DFT results

[HSE06 hybrid DFT] SrCuNiF6 (space group No. 5): largest atomic spin magnetic moment = 1.794 Bohr magnetons
[optB88-vdW] In4Sn5 (space group I4/mmm), Ga substituting for Sn (next to 8 In and 4 Sn), 1 in 15 (remark: doubtful): density of states N(E) averaged over approximately EF ± 0.4 eV = 0.465 states/eV per atom
[HSE06 hybrid DFT] MnNi3(0001) slab (space group No. 166), d_slab = 16.2 Å: density of states N(E) averaged over approximately EF ± 0.2 eV = 0.315 states/eV per atom, electron spin polarization in an energy window around EF = -45.07 %, largest atomic spin magnetic moment = 4.101 Bohr magnetons
[DFT-LDA] MgNi2Cu3(0001) slab (space group No. 166), d_slab = 18.8 Å: work function Φ = 4.14 eV
[SCAN+rVV10] ytterbium(II) bromide (YbBr2) (space group No. 58), (010) surface, d_slab = 10.1 Å (remark: 4f levels left out): electron affinity = 2.67 eV
[optPBE-vdW] Tl2GeSe3 (space group No. 2), B(Ge) center, 1 out of 6: calculated largest gap near EF = 1.049 eV, calculated occupied-unoccupied gap = 0.000 eV; vs lab value: undoped Tl2GeSe3 (triclinic, P-1): band gap 1.7 eV
[AM05] TiSn3S2Se6, Te(S) center (next to 2 Sn and 1 Ti) in a sheet, Te doping level: 25% (remark: doubtful): electron affinity = 5.66 eV
[r²SCAN+D3(BJ)] Hf3TiS3Se5 (space group No. 6): mean layer spacing = 6.064 angstrom
[HSE06 hybrid DFT] V2Rh3 (space group Immm), (110) surface, 4.3 Å film: work function Φ = 4.74 eV
[r²SCAN+D3(BJ)-ATM] B4P2AsSb (space group No. 160), V(As)^{×} center, supercell size: 72 atoms: calculated occupied-unoccupied gap = 0.000 eV
[DFT-LDA] Hf3Cu4Si4 (space group No. 12), H(i)^{×} center, supercell size: 33 atoms: density of states N(E) averaged over approximately EF ± 0.4 eV = 0.384 states/eV per atom
[BEEF-vdW] MnAu8Cu2 (space group No. 12): density of states N(E) averaged over approximately EF ± 0.4 eV = 0.304 states/eV per atom, electron spin polarization in an energy window around EF = -8.30 %, largest atomic spin magnetic moment = 3.984 Bohr magnetons
[HSE06 hybrid DFT] sodium zinc arsenate (NaZnAsO4) (space group No. 82), (100) surface, d_slab = 7.7 Å: electron affinity = 3.73 eV
[HSE06 hybrid DFT] CoFCl (space group No. 11), 2D sheet, 2-layer-thick film: me* = 7.45 mₑ
[HSE06 hybrid DFT] K2CuNbSe4(100) slab (space group No. 70), d_slab = 5.7 Å (remark: doubtful: it includes the strain energy of another functional's geometry): surface energy σ = 0.81 J m-2
[HSE06 hybrid DFT] CaMgCu2P2 (space group P-3m1), (11-20) surface, 3.9 Å film: calculated band gap = 0.97 eV
[HSE06 hybrid DFT] YGaSe2 (space group No. 166): calculated smallest valence-to-conduction band gap at the same k-point = 2.025 eV
[r2SCAN meta-GGA] Ba2Au3Sn4Ge (space group P-4m2), neutral Ba vacancy, 30-atom cell: density of states N(E) averaged over approximately EF ± 0.4 eV = 0.399 states/eV per atom
[GGA-PBEsol] Ti2AlN MAX phase, Pb(Ti) center, Pb doping level: 6.25%: density of states N(E) averaged over approximately EF ± 0.4 eV = 0.438 states/eV per atom
[DFT-LDA] Hf2Ta2S3Se5 (space group Pm), sheet, 2 layers (remark: doubtful): work function Φ = 5.42 eV
[r²SCAN+D3(BJ)] SbSeCl (space group No. 166), 2D sheet, 3-layer-thick film (remark: doubtful): E_vac − E_VBM = 6.47 eV
[MS1] TeO2 (space group Ima2), (010) surface, 13.1 Å film: calculated smallest valence-to-conduction band gap at the same k-point = 2.768 eV; vs lab value: bulk TeO2 (alpha-TeO2 (paratellurite), P41212): smallest direct gap 3.79 eV (powder, diffuse reflectance spectroscopy)
[GGA-PBEsol] Ba2Bi (space group I4/mmm), (100) surface, 7.8 Å film: work function Φ = 2.64 eV
[r2SCAN meta-GGA] In3Al2As5 (space group No. 119), Si(In) center (site 2 of 2), 1 out of 9: unit-cell edge length a = 4.174 angstrom, c = 29.63 angstrom, mean dopant-site bond length (CN = 4) = 2.412 angstrom, atomic volume change ΔΩ/Ω0 = -1.092 %
[r2SCAN meta-GGA] Ti6C3N2 (space group C2/m): calculated band gap = 0.00 eV
[r2SCAN meta-GGA] CaLa2ZrO6(10-10) slab (space group No. 148), d_slab = 3.4 Å: calculated smallest valence-to-conduction band gap at the same k-point = 3.498 eV
[HISS] KGaSe2(001) slab (space group No. 15), d_slab = 16.1 Å: calculated smallest valence-to-conduction band gap at the same k-point = 3.805 eV
[r2SCAN meta-GGA] MgPt2Ni (space group I4/mmm): ΔHf = -0.50 eV atom⁻¹
[r2SCAN meta-GGA] Ta4Se5S3 (space group No. 8): density of states N(E) averaged over approximately EF ± 0.4 eV = 0.447 states/eV per atom
[r2SCAN meta-GGA] SnSb3(10-11) slab (space group No. 166), d_slab = 12.3 Å: average nearest-neighbour interatomic distance = 2.890 angstrom, film thickness (nucleus to nucleus) = 9.743 angstrom, shortest interatomic contact = 2.858 angstrom
[HSE06 hybrid DFT] Mg4Ga2N (space group I41/amd): density of states N(E) averaged over approximately EF ± 0.4 eV = 0.132 states/eV per atom
[HSE06+D3(BJ)] hafnium trisulfide (HfS3) (space group No. 11), Re(Hf) center, 1 out of 8: calculated largest gap near EF = 0.634 eV, calculated occupied-unoccupied gap = 0.000 eV; vs lab value: undoped HfS3 (ZrSe3 type, P21/m): optical gap 2.8 eV (optical absorption)